Computed values

At the r2SCAN+rVV10 level, La3IrCl3 [I4132] shows a shear modulus of 9 GPa and a Young's modulus of 25 GPa.

According to r2SCAN+rVV10, N4WZn3 [Pmn21, no. 31] has a shear modulus of 65 GPa and a Young's modulus of 174 GPa.

According to r2SCAN+rVV10, Nd2Te5 [Cmcm, no. 63] has a shear modulus of 25 GPa and a Young's modulus of 65 GPa.

According to r2SCAN+rVV10, LaO4Sb [P21/c, no. 14] has a shear modulus of 61 GPa and a Young's modulus of 162 GPa.

At the r2SCAN meta-GGA level, NiTi3Zn2 [P4/mmm, no. 123] shows a shear modulus of 53 GPa and a Young's modulus of 141 GPa.

At the r2SCAN meta-GGA level, B2Ru2Th [Fddd, no. 70] shows a shear modulus of 59 GPa and a Young's modulus of 162 GPa.

At the r2SCAN+rVV10 level, alpha-Bi2Te3 shows a shear modulus of 18 GPa and a Young's modulus of 45 GPa. Measurements on Bi2Te3 (R-3m) find a shear modulus of 18 GPa (polycrystal, 300 K, resonant ultrasound) and a Young's modulus of 32 GPa.

At the r2SCAN meta-GGA level, Al2B2Co3 [Cmmm, no. 65] shows a shear modulus of 124 GPa and a Young's modulus of 310 GPa.